Calculated properties

## Al [Fm-3m]
r2SCAN meta-GGA results
density of states within about 0.2 eV of the Fermi level: 0.357 states/eV per atom
mean Fermi velocity: 15.30 10⁵ m/s
Drude plasma energy (mean over directions): 12.34 eV
resistivity times mean free path, ρλ (mean over directions): 5.354 10⁻¹⁶ Ω m²
observed: plasma energy = 12.3 eV (Drude fit to optical data), product of resistivity and mean free path = 7.6 10⁻¹⁶ Ω m² (single crystal, by Fuchs' model, residual resistivity against thickness)

## Mo2ZrCN2 [P3m1], fixed Hf2ZrCN2 cell
DFT (PBEsol) results
resistivity times mean free path, ρλ (along c): 19.59 10⁻¹⁶ Ω m²

## wurtzite CdO [P6_3mc]
DFT (PBEsol) results
remark: doubtful
mean linear thermal expansion coefficient at 300 K: 0.025 10⁻⁶/K
observed: CdO (NaCl type, Fm-3m): linear thermal expansion coefficient = 13.4 10⁻⁶/K (mean coefficient on heating, labelled alpha-1000)

## vacancy-ordered double perovskite Cs2TeI6, at p = 1.5 GPa
DFT (PBEsol) results
theoretical band gap: 0.92 eV
observed: Cs2TeI6 (Fm-3m) at ambient pressure: optical gap = 1.59 eV (UV-vis reflectance)